Calculated properties

With PBEsol, we obtain for calcium sodium oxide (CaNaO₂) [No. 123] a V/N of 13 Å³ per atom.

With MACE-MPA-0 (machine-learned potential), we obtain for CoNi3Si8 [Cmmm] (+1% biaxial strain in the (001) plane) a V/N of 13 Å³ per atom.

When ZrSiO4 (I41/amd) at ambient pressure is measured, the volume is 10.86 Å³/atom (diffraction). With rigid-ion Morse (force field), we obtain for ZrSiO4 [F-43m] (at 1.5 GPa) a V/N of 24 Å³ per atom.

With PBEsol, we obtain for SbMoN [No. 129] a V/N of 17 Å³ per atom.

In the lab, LiFePO4 (Pnma) shows a volume of 10.40 Å³/atom (293 K, diffraction). With PBE, we obtain for LiFePO₄ (LFP) [No. 148] (remark: not the ground state) a V/N of 12 Å³ per atom.

Calculations on GeSi₂N₄ [No. 6] (at 3 GPa) with PBEsol yield a V/N of 11 Å³ per atom.

Measurements on AgGaTe2 (I-42d) find a volume of 29.51 Å³/atom (diffraction). Calculations on chalcopyrite silver gallium telluride with r2SCAN yield a V/N of 31 Å³ per atom.

Calculations on SiSn [No. 164] with GFN1-xTB (tight binding) yield a V/N of 26 Å³ per atom.